Computed values

compound	symmetry	system	method	remark	result	observed
Mn1 Sb2 Ti5	I4/mcm, tetragonal	-	r²SCAN	-	mean atomic volume 18 Å3/atom	-
Ag1 S1 Tl1	Pnma, orthorhombic	-	HSE06	-	computed band gap Eg 1.1 eV	-
Fe1 O4 Sb1	Cmm2, orthorhombic	-	r2SCAN+U	the magnetic order is undecided	magnetization M 0.3 Bohr magnetons per atom	-
Co7 Cu2 O9	C2/m, monoclinic	-	r2SCAN+U	-	magnetization M 0.0 Bohr magnetons per atom	-
KPdCrF6	P-31c	-	r2SCAN+U	the magnetic order is undecided	magnetization M 0.1 Bohr magnetons per atom	-
Co5 Pt11 Sn2	Cmmm, orthorhombic	-	PBE	-	computed band gap Eg 0.0 eV	-
Cr2 O6 Th1	C2/m, monoclinic	-	r²SCAN	-	highest magnetic moment on any atom 1.66 Bohr magnetons; μ_0M_s 0.00 T; energy gain of the FM state over the most stable alternative spin configuration -6 meV per magnetic atom	-
Na1 Nb1 O6 Si2	C2/c, monoclinic	-	r²SCAN	-	E_form -2.8 eV atom⁻¹	-
La1 Ni6 Si2	Cmcm, orthorhombic	-	r²SCAN	-	D_calc 7.23 g/cm³; energy relative to the most stable decomposition products 112 meV/atom; cohesive energy Ec 5.00 eV atom⁻¹; DOS(EF) 0.73 per eV per atom	-
YScO3	Ibca	-	r²SCAN	-	E_form -3.8 eV atom⁻¹	-
Cu1 Mg1 Te3 Y1	R3m, rhombohedral	-	r²SCAN	-	E_form -1.0 eV atom⁻¹	-
O1 Sc3 Sn1	Pm-3m, cubic	-	PBE	-	mean atomic volume 18 Å3/atom	-
Br6 La1 Na3	P-31c, trigonal	-	r2SCAN+rVV10	-	D_calc 3.59 g/cm³; energy relative to the most stable decomposition products 64 meV/atom; cohesive energy Ec 3.59 eV atom⁻¹	-
Ba1 Pt1 Sn1	P63/mmc, hexagonal	-	r²SCAN	-	E_form -0.8 eV atom⁻¹	-
Ga1 Gd1 Ir3 Y1	R3m, rhombohedral	-	r²SCAN	-	E_form -0.9 eV atom⁻¹	-
Nd1 P2 Ru2	I4/mmm, tetragonal	-	r²SCAN	-	DOS(EF) 0.381 per eV per atom	-
In2 Mn3 O12 Te1	C2, monoclinic	-	r²SCAN	-	magnetization M 0.2 Bohr magnetons per atom	-
As1 Cr1 O4	P-421m, tetragonal	-	r2SCAN+U	-	D_calc 5.54 g/cm³	-
Am1 B6	Pm-3m, cubic	-	PBE	-	E_form -0.4 eV atom⁻¹	-
Fe1 La2 Mn1 O6	P21/c, monoclinic	-	a study of an altermagnet's splitting in HSE06 (with r2SCAN+U's k-mesh correction)	from a coarse k-mesh	mean AM spin splitting at the HSE06 level 0.063 eV	-
B3 C1 N3	R3m, rhombohedral	-	r²SCAN	-	D_calc 3.50 g/cm³; energy relative to the most stable decomposition products 130 meV/atom; cohesive energy Ec 6.85 eV atom⁻¹	-
Na2Mn(SO4)F2	P-1	element: Na	r²SCAN	-	average Na binding energy 3.91 eV atom⁻¹; average voltage for complete sodium deintercalation 3.91 V; volume expansion on Na insertion, relative to the empty host 29.4 %; energy above competing phases after complete Na removal 20 meV/atom; theoretical gravimetric energy density (Na-ion cathode) 893 Wh/kg	-
Nb2 O12 Pu3 U2	C2/m, monoclinic	-	r²SCAN	-	mean atomic volume 15 Å3/atom	-
Cr1 Mg3 Na1 O5	C2/m, monoclinic	-	r2SCAN+U	-	D_calc 3.95 g/cm³; energy relative to the most stable decomposition products 35 meV/atom	-
Cl2 Cu1 Se6	P-1, triclinic	-	r2SCAN+rVV10	-	highest magnetic moment on any atom 0.43 Bohr magnetons; μ_0M_s 0.00 T; energy gain of the FM state over the most stable alternative spin configuration -10 meV per magnetic atom	-
Ag1 Li2 O4 V1	I-42m, tetragonal	-	r2SCAN+rVV10	-	E_form -2.1 eV atom⁻¹	-
O4 Pb3	Pbam, orthorhombic	-	PET-MAD, harmonic (on a structure that the potential relaxed and DFT didn't)	-	lowest Γ-point optical phonon frequency from a machine-learned potential (negative if imaginary) 41 cm⁻¹; MLIP highest zone-center phonon frequency without the non-analytical correction 527 cm⁻¹; lowest phonon frequency at cell-doubling wavevectors from a machine-learning potential (negative if imaginary) 24 cm⁻¹; imaginary soft-mode frequency from an ML potential (most negative value, 0 if none) 0 cm⁻¹; maximum phonon frequency (machine-learning potential) 532 cm⁻¹; MLIP-predicted mean phonon wavenumber 240 cm⁻¹	O4 Pb3 (minium, P42/mbc): highest zone-centre phonon 548 cm⁻¹ (powder, 295 K, micro-Raman)
Cu2 Mg1 S4 Ti1	Pmn21, orthorhombic	-	r²SCAN	-	magnetization M 0.0 Bohr magnetons per atom	-
Cs2Ta3I5Cl4	C2/m	-	rev-vdW-DF2	-	E_form -1.2 eV atom⁻¹	-
K4 Mn2 Sb4 Ti1	I-42m, tetragonal	-	r2SCAN+rVV10	-	energy gain of the FM state over the most stable alternative spin configuration -21 meV per magnetic atom	-
Br1 Eu1 I1	Pnma, orthorhombic	-	PBE	-	mean atomic volume 33 Å3/atom	volume 32.41 Å³/atom (293 K, diffraction)
H2 Na1 P1	Fddd, orthorhombic	-	r²SCAN	-	mean atomic volume 20 Å3/atom	-